When Zn<sub>2</sub>SiO<sub>4</sub> (I-42m) (+0.5% uniaxial deformation along [001]) is calculated with HSE06, the calculated direct gap E<sub>g</sub>,dir is 5.159 eV. As measured, unstrained Zn2SiO4 (willemite, R-3) has a band gap of 5.4 eV.

We ran PBEsol on HgZn<sub>5</sub>Te<sub>6</sub> (P3m1) and found that its calculated direct gap E<sub>g</sub>,dir is 0.479 eV.

When Ga<sub>2</sub>AlN<sub>3</sub> (P3m1) (+2% uniaxial deformation along [0001]) is calculated with GLLB-SC, the calculated direct gap E<sub>g</sub>,dir is 3.588 eV. In experiments on Ga2AlN3 (alloy, P63mc), the band gap is 4.09 eV (film, photoluminescence peak).

When CsKHgO<sub>2</sub> (I4mm) (fixed CsRbHgO<sub>2</sub> cell) is calculated with B3LYP, the calculated direct gap E<sub>g</sub>,dir is 3.768 eV.

When LiYSe<sub>2</sub> (R-3m) is calculated with PBEsol, the calculated direct gap E<sub>g</sub>,dir is 2.579 eV.

We ran GFN1-xTB (tight binding) on GeSi2 (I-4m2) (-1.2% uniaxial strain along [001]) and found that its calculated direct gap E<sub>g</sub>,dir is 0.517 eV.

When GaAl<sub>4</sub>N<sub>5</sub> (I-4) is calculated with HSE06, the calculated direct gap E<sub>g</sub>,dir is 4.971 eV.

We ran LDA on Sn<sub>3</sub>PO<sub>4</sub>F<sub>3</sub> (P1) (fixed Ge<sub>3</sub>PO<sub>4</sub>F<sub>3</sub> cell) and found that its calculated direct gap E<sub>g</sub>,dir is 3.626 eV. Experimentally, Sn3PO4F3 (R3) has an optical gap of 4.31 eV (at room temperature, by diffuse reflectance, on a powder).

When Na<sub>3</sub>Ag<sub>3</sub>Sb<sub>2</sub> (R-3m) (-1% uniaxial deformation along [0001]) is calculated with HSE06, the calculated direct gap E<sub>g</sub>,dir is 1.073 eV, the strain energy E<sub>s</sub> is 0.328 meV per atom and the applied uniaxial stress (σ > 0 for tension) is -0.398 GPa.

When Mg<sub>2</sub>Zn<sub>3</sub>Se<sub>3</sub>Te<sub>2</sub> (R3m) is calculated with DD-PBE0+SOC, the calculated direct gap E<sub>g</sub>,dir is 1.516 eV.

We ran r²SCAN on Cs2SiGeH6 (Pm) (on the lattice of Rb2SiGeH6) and found that its calculated direct gap E<sub>g</sub>,dir is 2.384 eV.

When NaAlAsH (P6<sub>3</sub>mc) is calculated with r²SCAN+D3(BJ), the calculated direct gap E<sub>g</sub>,dir is 3.115 eV.

We ran rMGGAC on HfGe2SiO8 (I-4m2) and found that its calculated direct gap E<sub>g</sub>,dir is 2.929 eV.

We ran mBJ on CuAl<sub>2</sub>BiSe<sub>2</sub> (I-4m2) and found that its calculated direct gap E<sub>g</sub>,dir is 0.382 eV.

We ran HSE06 on Au<sub>2</sub>CaSiTe<sub>4</sub> (I-42m) and found that its calculated direct gap E<sub>g</sub>,dir is 1.145 eV and its harmonic mean of the directional hole effective masses is 0.341 m_0.

We ran HSE06 on Mg<sub>3</sub>Zn<sub>2</sub>O<sub>5</sub> (Immm) (under 6 GPa pressure) and found that its calculated direct gap E<sub>g</sub>,dir is 5.105 eV.

We ran DD-r²SCANH on InGa<sub>3</sub>Al<sub>2</sub>P<sub>6</sub> (P3m1) and found that its calculated direct gap E<sub>g</sub>,dir is 2.011 eV.

When FrAu<sub>3</sub>S<sub>2</sub> (P-3m1) is calculated with PBEsol0, the calculated direct gap E<sub>g</sub>,dir is 3.781 eV.

We ran DD-RSH-CAM on Ag<sub>2</sub>HgSiS<sub>3</sub>Te (Cm) and found that its calculated direct gap E<sub>g</sub>,dir is 1.607 eV.

When LaPbO<sub>2</sub>Br (I4mm) ((001) biaxial strain, ε = -1%) is calculated with HSE06, the calculated direct gap E<sub>g</sub>,dir is 4.255 eV.

When orthorhombic BaZnTe₂O₇ (Ama2, #40) (5 GPa) is calculated with HSE06, the calculated direct gap E<sub>g</sub>,dir is 3.819 eV.

We ran DSH on BaCa<sub>3</sub>Se<sub>4</sub> (Cmmm) and found that its calculated direct gap E<sub>g</sub>,dir is 3.508 eV.

We ran r²SCAN on tetragonal SrSnN₂ (I4̄2d, #122) (lattice fixed to that of CaSnN₂) and found that its calculated direct gap E<sub>g</sub>,dir is 2.137 eV.

When SnSi<sub>4</sub>C<sub>5</sub> (I-4m2) is calculated with PBEsol, the calculated direct gap E<sub>g</sub>,dir is 1.113 eV.